Relaxed structures from a DFT study of interstitial Ru in La2O3 (Ia-3)

They can include metastable forms and reference structures, such as a clean host or a free molecule. Learned potentials proposed many of the starting structures, and made any amorphous part.

A periodic cell (La64O96Ru, charge +4, atomic moments summing to 1.9 μB), relaxed in r2SCAN:
161
Lattice="-11.3787 -11.3787 0 -11.3787 0 -11.3787 0 -11.3787 -11.3787" pbc="T T T"
O -13.262 -12.952 -21.277
O -18.52 -18.181 -21.195
O -15.6 -15.18 -21.161
La -14.508 -17.333 -19.927
Ru -14.22 -14.223 -19.912
La -13.933 -11.113 -19.898
La -17.341 -14.3 -19.677
La -11.345 -8.514 -19.557
O -15.468 -12.884 -19.176
O -12.839 -13.266 -18.664
O -18.537 -15.991 -18.609
O -9.925 -10.263 -18.63
O -18.237 -21.149 -18.544
O -15.881 -18.644 -18.53
O -15.178 -15.495 -18.547
O -21.185 -18.553 -18.215
O -12.93 -9.919 -18.158
La -8.526 -8.872 -17.071
La -14.196 -19.622 -17.031
La -17.09 -17.128 -17.024
La -19.929 -14.574 -17.033
La -11.337 -11.35 -17.005
La -14.228 -13.98 -16.862
O -15.516 -9.93 -15.956
O -15.493 -21.286 -15.91
O -18.616 -18.513 -15.948
O -12.978 -15.629 -15.869
O -9.799 -12.837 -15.91
O -15.957 -12.95 -15.653
O -12.526 -18.646 -15.61
O -18.188 -15.51 -15.615
O -10.259 -9.824 -15.622
O -12.539 -7.26 -15.572
O -15.603 -18.229 -15.489
O -21.276 -15.908 -15.478
O -9.918 -15.917 -15.485
O -12.845 -12.575 -15.513
O -7.168 -10.2 -15.492
La -17.073 -19.925 -14.542
La -11.345 -14.243 -14.524
La -3.169 -11.353 -14.261
La -19.568 -17.063 -14.22
La -13.897 -17.087 -14.184
La -14.565 -11.358 -14.227
La -8.851 -11.371 -14.21
La -13.882 -5.709 -14.216
La -11.374 -19.896 -13.904
La -17.075 -14.22 -13.883
La -5.715 -14.201 -13.923
La -11.383 -8.539 -13.886
O -12.842 -21.592 -12.954
O -9.899 -18.243 -12.955
O -15.609 -15.897 -12.974
O -18.548 -12.536 -12.966
O -7.145 -12.526 -12.964
O -12.854 -10.208 -12.993
O -10.229 -12.948 -12.856
O -15.908 -9.807 -12.872
O -6.867 -7.269 -12.855
O -9.929 -6.804 -12.929
O -12.523 -15.493 -12.833
O -21.636 -12.933 -12.829
O -4.543 -9.797 -12.834
O -12.485 -4.119 -12.793
O -18.67 -15.59 -12.553
O -15.481 -12.832 -12.573
O -4.084 -12.815 -12.577
O -9.799 -9.898 -12.555
O -12.954 -18.535 -12.535
O -7.263 -15.607 -12.539
O -12.932 -7.138 -12.489
La -14.211 -3.085 -11.584
La -8.541 -19.572 -11.376
La -11.38 -17.064 -11.366
La -17.063 -17.049 -11.378
La -14.214 -14.544 -11.377
La -19.894 -13.873 -11.412
La -8.584 -13.902 -11.412
La -17.06 -11.384 -11.384
La -11.395 -11.379 -11.377
La -5.694 -11.375 -11.374
La -14.227 -8.89 -11.399
La -2.872 -8.821 -11.413
La -8.518 -8.22 -11.381
La -11.297 -5.734 -11.416
O -15.515 -7.149 -10.287
O -9.785 -15.611 -10.205
O -12.969 -12.835 -10.216
O -18.64 -9.891 -10.23
O -7.275 -9.925 -10.222
O -4.12 -7.136 -10.229
O -9.829 -4.206 -10.182
O -10.209 -18.674 -9.901
O -15.902 -15.479 -9.923
O -18.24 -12.96 -9.931
O -6.912 -12.996 -9.949
O -12.551 -9.786 -9.923
O -1.185 -9.799 -9.915
O -10.217 -7.261 -9.919
O -12.835 -15.908 -9.793
O -9.931 -12.528 -9.809
O -15.617 -10.205 -9.802
O -4.247 -10.155 -9.776
O -7.163 -6.841 -9.805
O -9.907 -1.077 -9.835
O -12.973 -4.184 -9.271
La -11.384 -14.22 -8.854
La -17.1 -8.551 -8.887
La -5.714 -8.49 -8.854
La -11.099 -2.772 -8.769
La -8.236 -11.359 -8.555
La -8.894 -17.088 -8.524
La -19.551 -11.357 -8.541
La -13.902 -11.384 -8.526
La -8.827 -5.713 -8.514
La -3.164 -5.685 -8.536
La -11.356 -8.579 -8.213
La -5.68 -2.851 -8.213
O -15.609 -12.54 -7.272
O -9.904 -10.229 -7.265
O -12.819 -6.912 -7.289
O -1.451 -6.862 -7.261
O -7.133 -4.542 -7.261
O -10.205 -15.487 -7.135
O -12.54 -12.968 -7.143
O -6.851 -9.81 -7.148
O -4.518 -7.285 -7.143
O -10.151 -4.075 -7.119
O -7.235 -12.865 -6.887
O -7.278 -1.457 -6.863
O -12.948 -9.931 -6.835
O -9.793 -7.145 -6.848
O -4.096 -4.234 -6.847
La -14.227 -13.901 -5.687
La -17.064 -11.38 -5.703
La -11.38 -11.395 -5.688
La -8.552 -8.849 -5.688
La -2.84 -8.179 -5.666
La -11.37 -5.693 -5.694
La -5.673 -5.689 -5.69
La -0.008 -5.682 -5.679
La -8.48 -3.165 -5.658
La -5.772 -11.336 -5.65
O -9.774 -12.855 -4.513
O -7.269 -7.169 -4.514
O -1.585 -4.234 -4.491
O -10.202 -9.797 -4.213
O -6.834 -4.118 -4.213
O -4.54 -1.57 -4.235
O -12.835 -12.545 -4.09
O -7.14 -10.262 -4.14
O -4.214 -6.859 -4.072
La -11.369 -14.223 -3.182
La -5.685 -8.527 -3.18
La -8.214 -5.694 -2.859
La -8.877 -11.381 -2.846
O -4.219 -4.49 -1.553
O -6.807 -7.24 -1.446
O -9.83 -9.93 -1.119
La -5.727 -5.716 -0.064
La -11.354 -11.315 -0.04

A periodic cell (La64O96Ru), relaxed in r2SCAN:
161
Lattice="-11.3787 -11.3787 0 -11.3787 0 -11.3787 0 -11.3787 -11.3787" pbc="T T T"
O -12.981 -12.848 -21.6
O -15.927 -15.509 -21.292
O -18.537 -18.269 -21.174
La -14.573 -17.088 -19.907
La -13.894 -11.386 -19.911
La -17.071 -14.239 -19.588
La -11.357 -8.563 -19.591
O -15.607 -12.543 -18.686
O -9.884 -10.243 -18.702
O -18.535 -15.927 -18.648
O -12.535 -12.969 -18.554
O -18.234 -21.2 -18.533
O -15.93 -18.674 -18.501
O -21.172 -18.551 -18.233
O -15.493 -15.62 -18.225
O -12.941 -9.923 -18.219
La -14.24 -19.599 -17.059
La -17.08 -17.072 -17.064
La -11.401 -17.072 -17.068
La -19.912 -14.556 -17.062
La -14.214 -13.9 -17.094
La -11.343 -11.407 -17.097
La -8.527 -8.873 -17.079
La -5.7 -11.379 -17.03
La -11.343 -5.701 -17.039
O -15.529 -9.883 -15.968
O -15.506 -21.278 -15.868
O -18.689 -18.517 -15.883
O -12.996 -15.613 -15.883
O -9.759 -12.857 -15.927
O -15.879 -12.94 -15.693
O -12.594 -18.604 -15.556
O -18.227 -15.485 -15.589
O -10.217 -9.804 -15.636
O -12.527 -7.279 -15.607
O -21.28 -15.92 -15.457
O -9.912 -15.926 -15.499
O -12.792 -12.549 -15.541
O -7.167 -10.202 -15.471
O -15.643 -18.175 -15.408
La -11.362 -14.228 -14.567
La -17.088 -19.921 -14.543
La -14.468 -11.301 -14.316
La -13.9 -17.051 -14.187
La -19.561 -17.049 -14.196
La -8.858 -11.392 -14.235
La -3.189 -11.383 -14.206
La -13.899 -5.701 -14.217
La -17.041 -14.128 -13.96
La -11.392 -19.906 -13.89
La -5.692 -14.24 -13.877
La -11.351 -8.522 -13.91
O -12.866 -21.579 -12.957
O -18.526 -12.52 -13.047
O -7.153 -12.546 -12.962
O -12.778 -10.192 -12.975
O -9.923 -18.241 -12.949
O -12.475 -15.526 -12.89
O -21.66 -12.938 -12.883
O -15.869 -9.799 -12.853
O -9.908 -6.827 -12.948
O -10.212 -12.963 -12.848
O -15.29 -12.75 -12.798
O -4.548 -9.775 -12.819
O -6.907 -7.317 -12.832
O -12.544 -4.106 -12.84
O -15.724 -15.718 -12.579
O -9.751 -9.904 -12.572
O -12.962 -7.156 -12.557
O -12.994 -18.515 -12.528
O -18.543 -15.58 -12.451
O -7.28 -15.626 -12.534
O -4.106 -12.845 -12.521
La -8.522 -19.633 -11.378
La -11.381 -17.072 -11.376
La -14.101 -14.343 -11.409
La -20.018 -13.939 -11.428
La -8.531 -13.906 -11.382
La -5.699 -11.388 -11.369
La -0.027 -11.381 -11.392
La -11.318 -11.333 -11.358
La -14.216 -8.87 -11.389
La -2.849 -8.869 -11.366
La -17.072 -5.719 -11.376
La -11.407 -5.714 -11.368
La -14.236 -3.19 -11.371
La -16.895 -11.535 -11.332
La -8.58 -8.244 -11.345
La -5.746 -5.903 -11.345
Ru -17.068 -14.586 -11.085
O -9.799 -15.625 -10.21
O -12.754 -12.8 -10.224
O -18.619 -10.003 -10.221
O -7.278 -9.943 -10.207
O -15.486 -7.159 -10.216
O -9.843 -4.254 -10.23
O -4.058 -7.133 -10.136
O -15.692 -13.372 -9.984
O -18.333 -13.203 -9.997
O -10.218 -18.678 -9.917
O -6.837 -12.981 -9.919
O -12.55 -9.808 -9.92
O -1.167 -9.791 -9.915
O -10.252 -7.299 -9.907
O -12.895 -15.87 -9.789
O -9.856 -12.559 -9.789
O -15.585 -10.183 -9.797
O -4.227 -10.219 -9.787
O -12.869 -4.543 -9.781
O -9.945 -1.167 -9.815
O -7.177 -6.95 -9.732
La -17.066 -8.575 -8.87
La -11.398 -2.861 -8.87
La -11.343 -14.221 -8.846
La -5.686 -8.58 -8.81
La -13.992 -11.516 -8.612
La -19.587 -11.413 -8.57
La -8.856 -17.092 -8.538
La -8.208 -11.399 -8.527
La -3.069 -5.754 -8.464
La -8.865 -5.691 -8.53
La -11.432 -8.566 -8.198
La -5.659 -2.783 -8.156
O -9.94 -10.232 -7.284
O -1.446 -6.85 -7.281
O -12.56 -13.005 -7.152
O -6.865 -9.796 -7.15
O -12.872 -6.863 -7.246
O -7.167 -4.592 -7.226
O -10.233 -4.112 -7.155
O -10.204 -15.512 -7.134
O -15.594 -12.489 -7.108
O -4.489 -7.289 -7.132
O -4.079 -4.242 -6.938
O -7.258 -1.477 -6.881
O -7.277 -12.861 -6.85
O -13.019 -9.936 -6.849
O -9.828 -7.151 -6.843
La -14.23 -13.896 -5.666
La -11.422 -11.378 -5.714
La -5.7 -11.382 -5.704
La -8.559 -8.858 -5.698
La -2.838 -8.222 -5.665
La -5.694 -5.708 -5.686
La -8.521 -3.21 -5.698
O -9.815 -12.847 -4.552
O -7.277 -7.156 -4.535
O -1.581 -4.25 -4.537
O -10.259 -9.771 -4.242
O -6.834 -4.12 -4.22
O -4.542 -1.594 -4.181
O -12.867 -12.54 -4.102
O -7.178 -10.215 -4.129
O -4.225 -6.864 -4.089
La -11.399 -14.221 -3.188
La -5.703 -8.562 -3.161
La -8.874 -11.374 -2.857
La -8.21 -5.706 -2.84
O -4.229 -4.547 -1.575
O -6.868 -7.294 -1.461
O -9.82 -9.916 -1.163

A periodic cell (La64O96Ru, charge +1, atomic moments summing to 1 μB), relaxed in r2SCAN:
161
Lattice="-11.3787 -11.3787 0 -11.3787 0 -11.3787 0 -11.3787 -11.3787" pbc="T T T"
La -17.037 -17.041 -22.745
O -12.887 -12.771 -21.638
O -18.504 -18.185 -21.171
O -15.699 -15.339 -21.165
La -13.907 -11.296 -19.986
Ru -14.223 -14.224 -19.911
La -14.537 -17.151 -19.834
La -17.202 -14.266 -19.591
La -11.377 -8.532 -19.584
O -15.519 -12.777 -18.806
O -12.747 -13.108 -18.657
O -9.943 -10.261 -18.655
O -18.591 -15.955 -18.618
O -18.246 -21.153 -18.528
O -15.9 -18.699 -18.507
O -21.192 -18.547 -18.225
O -15.557 -15.675 -18.184
O -12.966 -9.933 -18.229
La -11.407 -11.404 -17.076
La -5.697 -11.374 -17.072
La -8.568 -8.883 -17.065
La -14.218 -19.607 -17.032
La -17.108 -17.116 -17.05
La -19.931 -14.566 -17.047
La -14.259 -13.992 -16.973
O -15.504 -21.294 -15.904
O -18.701 -18.554 -15.886
O -12.945 -15.64 -15.876
O -9.818 -12.851 -15.933
O -15.48 -9.928 -15.932
O -12.525 -18.657 -15.599
O -18.24 -15.505 -15.595
O -15.942 -12.951 -15.616
O -10.295 -9.838 -15.63
O -12.546 -7.267 -15.592
O -15.62 -18.248 -15.458
O -21.304 -15.909 -15.482
O -9.895 -15.914 -15.474
O -12.85 -12.567 -15.503
O -7.185 -10.227 -15.491
La -17.101 -19.922 -14.543
La -11.369 -14.24 -14.545
La -19.606 -17.068 -14.21
La -13.894 -17.087 -14.207
La -14.555 -11.378 -14.225
La -8.889 -11.382 -14.234
La -3.171 -11.355 -14.239
La -13.896 -5.688 -14.218
La -11.344 -19.902 -13.903
La -17.075 -14.227 -13.897
La -5.693 -14.202 -13.903
La -11.395 -8.526 -13.886
O -12.825 -21.574 -12.986
O -9.883 -18.216 -12.956
O -15.605 -15.907 -12.97
O -18.523 -12.536 -12.964
O -7.168 -12.53 -12.973
O -12.851 -10.206 -12.971
O -10.234 -12.956 -12.851
O -21.584 -12.941 -12.852
O -15.904 -9.799 -12.854
O -9.96 -6.808 -12.915
O -12.532 -15.491 -12.834
O -4.54 -9.787 -12.846
O -6.882 -7.277 -12.834
O -12.504 -4.116 -12.831
O -15.478 -12.843 -12.552
O -4.116 -12.805 -12.569
O -9.808 -9.902 -12.557
O -12.942 -18.53 -12.542
O -18.652 -15.601 -12.545
O -7.244 -15.595 -12.516
O -12.969 -7.138 -12.514
La -14.184 -3.077 -11.468
La -8.501 -19.559 -11.382
La -17.073 -17.063 -11.388
La -11.372 -17.07 -11.375
La -14.221 -14.555 -11.38
La -19.892 -13.883 -11.399
La -8.555 -13.894 -11.392
La -17.056 -11.379 -11.38
La -11.396 -11.376 -11.38
La -5.702 -11.375 -11.383
La -14.229 -8.865 -11.376
La -2.848 -8.838 -11.412
La -8.558 -8.201 -11.374
La -11.393 -5.684 -11.354
O -9.797 -15.602 -10.217
O -12.972 -12.837 -10.218
O -18.637 -9.899 -10.223
O -7.291 -9.913 -10.228
O -15.48 -7.135 -10.214
O -4.112 -7.145 -10.237
O -9.794 -4.23 -10.224
O -10.202 -18.671 -9.918
O -15.91 -15.488 -9.921
O -18.21 -12.961 -9.922
O -6.886 -12.974 -9.932
O -12.541 -9.789 -9.914
O -1.167 -9.75 -9.938
O -10.245 -7.257 -9.902
O -12.841 -15.914 -9.795
O -9.93 -12.531 -9.804
O -15.603 -10.212 -9.794
O -4.248 -10.194 -9.808
O -7.165 -6.846 -9.801
O -9.855 -1.113 -9.829
O -12.926 -4.291 -9.638
La -11.387 -14.222 -8.863
La -17.072 -8.537 -8.864
La -5.698 -8.516 -8.878
La -11.243 -2.801 -8.854
La -8.889 -17.078 -8.534
La -19.557 -11.367 -8.535
La -13.895 -11.378 -8.524
La -8.219 -11.375 -8.549
La -8.849 -5.697 -8.525
La -3.175 -5.692 -8.542
La -11.373 -8.552 -8.194
La -5.679 -2.848 -8.207
O -15.606 -12.535 -7.271
O -9.905 -10.225 -7.274
O -12.818 -6.875 -7.257
O -1.467 -6.858 -7.272
O -7.136 -4.54 -7.27
O -6.824 -9.815 -7.172
O -4.529 -7.282 -7.155
O -10.236 -15.487 -7.146
O -12.537 -12.962 -7.147
O -10.18 -4.096 -7.138
O -7.268 -1.466 -6.853
O -7.273 -12.839 -6.846
O -12.958 -9.924 -6.831
O -9.776 -7.158 -6.845
O -4.095 -4.232 -6.849
La -14.225 -13.892 -5.686
La -11.374 -11.384 -5.685
La -5.673 -11.382 -5.719
La -8.511 -8.872 -5.701
La -2.843 -8.201 -5.689
La -11.358 -5.695 -5.683
La -5.676 -5.694 -5.692
La -0.016 -5.687 -5.687
La -8.509 -3.176 -5.681
O -9.795 -12.846 -4.526
O -7.263 -7.167 -4.512
O -1.592 -4.224 -4.513
O -7.108 -10.26 -4.158
O -10.188 -9.791 -4.237
O -6.829 -4.111 -4.219
O -4.533 -1.573 -4.233
O -12.84 -12.536 -4.099
O -4.22 -6.859 -4.097
La -11.372 -14.215 -3.171
La -5.676 -8.54 -3.182
La -8.842 -11.378 -2.863
La -8.177 -5.683 -2.833
O -4.217 -4.499 -1.561
O -6.772 -7.226 -1.437
O -9.744 -9.892 -1.184
La -11.337 -11.331 -0.018

A periodic cell (La64O96Ru, charge +3, atomic moments summing to 1 μB), relaxed in r2SCAN:
161
Lattice="-11.3787 -11.3787 0 -11.3787 0 -11.3787 0 -11.3787 -11.3787" pbc="T T T"
O -13.246 -12.946 -21.311
O -18.518 -18.188 -21.192
O -15.622 -15.201 -21.188
La -14.492 -17.257 -19.944
Ru -14.223 -14.222 -19.913
La -13.958 -11.186 -19.88
La -17.259 -14.255 -19.646
La -11.357 -8.528 -19.567
O -15.499 -12.823 -18.932
O -18.52 -15.966 -18.623
O -12.824 -13.242 -18.638
O -9.925 -10.258 -18.634
O -18.239 -21.154 -18.543
O -15.885 -18.636 -18.533
O -15.201 -15.497 -18.513
O -21.18 -18.55 -18.224
O -12.933 -9.925 -18.168
La -8.533 -8.871 -17.074
La -14.204 -19.607 -17.044
La -17.081 -17.112 -17.04
La -19.918 -14.568 -17.046
La -11.351 -11.366 -17.024
La -14.255 -13.952 -16.878
O -18.618 -18.507 -15.955
O -15.496 -21.281 -15.916
O -12.976 -15.628 -15.865
O -9.803 -12.843 -15.915
O -15.503 -9.928 -15.946
O -12.53 -18.654 -15.603
O -18.188 -15.5 -15.614
O -15.967 -12.934 -15.613
O -10.265 -9.829 -15.627
O -12.535 -7.264 -15.585
O -15.604 -18.22 -15.493
O -21.275 -15.911 -15.491
O -9.914 -15.916 -15.48
O -12.844 -12.56 -15.498
O -7.17 -10.199 -15.491
La -17.073 -19.917 -14.55
La -11.354 -14.241 -14.527
La -3.172 -11.352 -14.258
La -19.575 -17.06 -14.223
La -13.895 -17.086 -14.186
La -14.567 -11.359 -14.215
La -8.861 -11.373 -14.217
La -13.878 -5.71 -14.229
La -11.374 -19.903 -13.895
La -17.078 -14.217 -13.873
La -5.709 -14.202 -13.922
La -11.384 -8.534 -13.886
O -9.896 -18.244 -12.955
O -15.607 -15.899 -12.967
O -18.549 -12.534 -12.954
O -7.151 -12.528 -12.969
O -12.853 -10.205 -12.981
O -12.842 -21.599 -12.949
O -10.227 -12.95 -12.852
O -15.911 -9.803 -12.86
O -6.867 -7.264 -12.859
O -9.936 -6.802 -12.929
O -12.525 -15.493 -12.828
O -21.636 -12.943 -12.828
O -4.54 -9.788 -12.841
O -12.48 -4.133 -12.831
O -18.669 -15.592 -12.551
O -15.483 -12.833 -12.55
O -4.09 -12.813 -12.582
O -9.801 -9.897 -12.557
O -12.951 -18.539 -12.528
O -7.26 -15.604 -12.536
O -12.944 -7.141 -12.498
La -14.192 -3.11 -11.57
La -11.364 -22.706 -11.402
La -8.533 -19.574 -11.372
La -17.066 -17.052 -11.378
La -11.375 -17.065 -11.366
La -14.216 -14.548 -11.373
La -19.904 -13.878 -11.397
La -8.568 -13.895 -11.403
La -17.063 -11.382 -11.374
La -11.393 -11.378 -11.378
La -5.695 -11.372 -11.384
La -14.228 -8.882 -11.389
La -2.867 -8.833 -11.401
La -8.527 -8.205 -11.384
La -11.332 -5.715 -11.393
O -15.513 -7.143 -10.277
O -9.784 -15.609 -10.21
O -12.966 -12.837 -10.216
O -18.643 -9.897 -10.222
O -7.28 -9.916 -10.229
O -4.119 -7.14 -10.227
O -9.809 -4.222 -10.195
O -10.206 -18.672 -9.903
O -15.905 -15.482 -9.919
O -18.24 -12.962 -9.923
O -6.892 -12.977 -9.942
O -12.546 -9.788 -9.919
O -1.186 -9.806 -9.911
O -10.225 -7.263 -9.915
O -12.835 -15.91 -9.789
O -9.928 -12.529 -9.807
O -15.613 -10.206 -9.794
O -4.254 -10.175 -9.779
O -7.163 -6.839 -9.806
O -9.924 -1.101 -9.823
O -12.949 -4.243 -9.515
La -11.379 -14.221 -8.858
La -17.087 -8.541 -8.878
La -5.716 -8.499 -8.861
La -11.189 -2.813 -8.804
La -8.233 -11.357 -8.555
La -8.88 -17.081 -8.529
La -19.563 -11.367 -8.539
La -13.896 -11.382 -8.526
La -8.837 -5.712 -8.516
La -3.168 -5.689 -8.535
La -11.358 -8.569 -8.206
La -5.683 -2.852 -8.208
O -15.607 -12.54 -7.275
O -9.907 -10.229 -7.263
O -12.817 -6.89 -7.287
O -1.453 -6.865 -7.27
O -7.138 -4.542 -7.263
O -6.846 -9.807 -7.152
O -10.202 -15.486 -7.143
O -12.535 -12.968 -7.144
O -4.522 -7.284 -7.147
O -10.175 -4.091 -7.129
O -7.26 -12.846 -6.874
O -7.276 -1.46 -6.858
O -12.952 -9.927 -6.835
O -9.79 -7.152 -6.841
O -4.098 -4.234 -6.846
La -11.382 -17.063 -5.692
La -14.225 -13.898 -5.689
La -17.067 -11.378 -5.704
La -11.38 -11.39 -5.686
La -5.738 -11.354 -5.674
La -8.543 -8.861 -5.685
La -2.84 -8.187 -5.676
La -11.372 -5.695 -5.683
La -5.676 -5.693 -5.691
La -8.496 -3.172 -5.671
O -9.775 -12.853 -4.516
O -7.267 -7.171 -4.512
O -1.581 -4.234 -4.513
O -10.201 -9.8 -4.207
O -6.838 -4.116 -4.219
O -4.538 -1.57 -4.238
O -12.836 -12.545 -4.095
O -7.132 -10.265 -4.139
O -4.214 -6.863 -4.084
La -11.366 -14.227 -3.191
La -5.683 -8.534 -3.181
La -8.206 -5.693 -2.854
La -8.871 -11.384 -2.844
O -4.221 -4.504 -1.571
O -6.802 -7.239 -1.442
O -9.827 -9.935 -1.113
La -5.713 -5.703 -0.05

A periodic cell (La64O96Ru, charge +6, atomic moments summing to 1.9 μB), relaxed in r2SCAN:
161
Lattice="-11.3787 -11.3787 0 -11.3787 0 -11.3787 0 -11.3787 -11.3787" pbc="T T T"
O -18.518 -18.183 -21.208
O -15.557 -15.019 -21.151
O -13.434 -12.98 -21.243
Ru -14.226 -14.222 -19.915
La -11.344 -8.521 -19.56
O -15.463 -12.895 -19.105
O -12.894 -13.426 -18.678
O -18.513 -15.985 -18.623
O -15.017 -15.464 -18.585
O -9.927 -10.266 -18.619
O -18.236 -21.146 -18.544
O -15.864 -18.619 -18.543
O -21.177 -18.56 -18.225
O -12.934 -9.933 -18.152
La -8.525 -8.874 -17.071
La -11.376 -5.692 -17.067
La -14.197 -19.624 -17.033
La -17.113 -17.157 -17.012
La -19.928 -14.576 -17.031
La -11.322 -11.332 -16.981
La -14.259 -13.98 -16.767
O -15.518 -9.929 -15.956
O -15.497 -21.282 -15.917
O -18.621 -18.521 -15.942
O -9.799 -12.839 -15.903
O -12.992 -15.633 -15.839
O -12.532 -18.644 -15.616
O -18.181 -15.516 -15.617
O -15.985 -12.935 -15.624
O -10.252 -9.827 -15.615
O -12.536 -7.271 -15.577
O -15.608 -18.233 -15.486
O -21.267 -15.912 -15.487
O -9.925 -15.914 -15.493
O -12.854 -12.582 -15.519
O -7.163 -10.206 -15.486
La -17.073 -19.931 -14.531
La -11.343 -14.248 -14.514
La -3.161 -11.346 -14.278
La -19.573 -17.066 -14.211
La -13.906 -17.097 -14.169
La -8.841 -11.374 -14.205
La -14.578 -11.346 -14.211
La -13.872 -5.726 -14.237
La -11.375 -19.89 -13.916
La -17.092 -14.218 -13.87
La -5.724 -14.197 -13.937
La -11.381 -8.545 -13.885
O -12.839 -21.589 -12.96
O -9.904 -18.238 -12.963
O -15.61 -15.89 -12.969
O -18.559 -12.534 -12.96
O -7.142 -12.53 -12.958
O -12.854 -10.213 -12.991
O -10.225 -12.951 -12.855
O -15.911 -9.799 -12.87
O -6.863 -7.271 -12.852
O -9.927 -6.816 -12.931
O -12.528 -15.491 -12.82
O -21.646 -12.929 -12.828
O -4.538 -9.8 -12.832
O -12.463 -4.135 -12.825
O -15.489 -12.827 -12.561
O -4.076 -12.813 -12.611
O -9.797 -9.906 -12.552
O -12.952 -18.541 -12.53
O -18.678 -15.59 -12.547
O -7.268 -15.608 -12.548
O -12.931 -7.142 -12.493
La -8.543 -19.573 -11.378
La -17.067 -17.053 -11.377
La -11.379 -17.069 -11.364
La -14.225 -14.539 -11.374
La -19.9 -13.87 -11.414
La -8.586 -13.909 -11.413
La -17.07 -11.378 -11.379
La -11.393 -11.381 -11.382
La -5.689 -11.379 -11.379
La -14.228 -8.891 -11.403
La -2.873 -8.821 -11.414
La -8.514 -8.226 -11.386
La -11.292 -5.746 -11.424
O -15.512 -7.136 -10.296
O -9.787 -15.613 -10.204
O -12.969 -12.842 -10.217
O -18.649 -9.889 -10.222
O -7.269 -9.926 -10.229
O -4.116 -7.134 -10.226
O -9.829 -4.215 -10.177
O -10.209 -18.682 -9.903
O -15.903 -15.477 -9.919
O -18.252 -12.959 -9.93
O -6.92 -12.993 -9.945
O -12.555 -9.79 -9.922
O -1.207 -9.828 -9.903
O -10.214 -7.271 -9.919
O -12.839 -15.908 -9.782
O -9.936 -12.532 -9.803
O -15.619 -10.198 -9.8
O -4.258 -10.149 -9.766
O -7.166 -6.842 -9.807
O -9.935 -1.083 -9.822
O -12.988 -4.17 -9.344
La -17.102 -8.549 -8.888
La -5.723 -8.481 -8.852
La -11.379 -14.225 -8.847
La -11.077 -2.81 -8.778
La -8.246 -11.343 -8.562
La -14.466 -5.992 -8.571
La -8.886 -17.093 -8.531
La -19.558 -11.356 -8.537
La -13.906 -11.384 -8.533
La -2.607 -11.072 -8.497
La -8.823 -5.725 -8.511
La -3.159 -5.688 -8.532
La -5.995 -14.258 -8.291
La -11.348 -8.588 -8.219
La -5.685 -2.847 -8.221
O -15.604 -12.543 -7.284
O -9.904 -10.228 -7.264
O -12.812 -6.917 -7.305
O -1.448 -6.874 -7.266
O -7.131 -4.539 -7.269
O -6.856 -9.799 -7.151
O -10.193 -15.491 -7.137
O -12.539 -12.973 -7.147
O -4.513 -7.283 -7.146
O -10.149 -4.075 -7.126
O -7.243 -12.853 -6.893
O -7.277 -1.458 -6.866
O -12.953 -9.935 -6.84
O -9.8 -7.142 -6.844
O -4.096 -4.229 -6.849
La -14.217 -13.909 -5.692
La -17.066 -11.379 -5.705
La -11.378 -11.393 -5.691
La -8.558 -8.843 -5.686
La -2.84 -8.181 -5.664
La -11.379 -5.689 -5.691
La -5.676 -5.69 -5.688
La -8.481 -3.159 -5.661
La -5.779 -11.324 -5.644
O -9.767 -12.854 -4.519
O -7.272 -7.164 -4.52
O -1.578 -4.242 -4.505
O -10.207 -9.796 -4.216
O -6.842 -4.117 -4.218
O -4.536 -1.576 -4.248
O -12.835 -12.555 -4.097
O -7.145 -10.253 -4.139
O -4.216 -6.859 -4.077
La -11.354 -14.228 -3.197
La -5.689 -8.527 -3.184
La -8.875 -11.379 -2.854
La -8.226 -5.693 -2.869
O -4.214 -4.486 -1.551
O -6.816 -7.241 -1.457
O -9.828 -9.923 -1.127
La -2.809 -3.087 -0.304
La -11.333 -11.287 -0.055
La -5.746 -5.737 -0.09
